Computed values

* Hf4AuGa (space group I422): PBEsol volume 20 Å^3/atom
* In4PAsSb2 (space group P-4m2): HISS+SOC volume 30 Å^3/atom
* HfCo3B (space group Pm-3m): mBEEF volume 11 Å^3/atom
* intermetallic Nb2RuCo (space group P4/mmm, tetragonal): MS-PBEl volume 15 Å^3/atom
* barium tin oxide (BaSnO3) (space group C2/m, monoclinic): rigid-ion Morse (force field) (remark: doubtful: it relaxed to a cell whose proportions differ from the given one's by over 8%) volume 17 Å^3/atom [measured: BaSnO3 (Pm-3m): volume = 13.87 Å³/atom (diffraction)]
* silver cadmium oxide (Ag2CdO4) (space group I41/a, tetragonal): PBEsol volume 12 Å^3/atom
* strontium silver oxide (SrAgO2) (space group C2/m, monoclinic), -1.2% uniaxial strain along [001]: LDA volume 15 Å^3/atom
* ordered FrNaTe0.75Se0.25 (space group I4mm, tetragonal), +2% uniaxial strain along [110]: PBEsol volume 39 Å^3/atom
* cadmium hafnium nitride (CdHfN2) (space group R-3m, rhombohedral), +0.8% biaxial strain in the (0001) plane: HSE06 volume 13 Å^3/atom
* BaGe2Sn3 (space group P6/mmm, hexagonal): r2SCAN volume 28 Å^3/atom
* titanium platinum germanide (TiPtGe) (space group P-6m2, hexagonal): r2SCAN+rVV10 volume 15 Å^3/atom
* intermetallic AgMg3Zn2 (space group Amm2, orthorhombic): LDA volume 16 Å^3/atom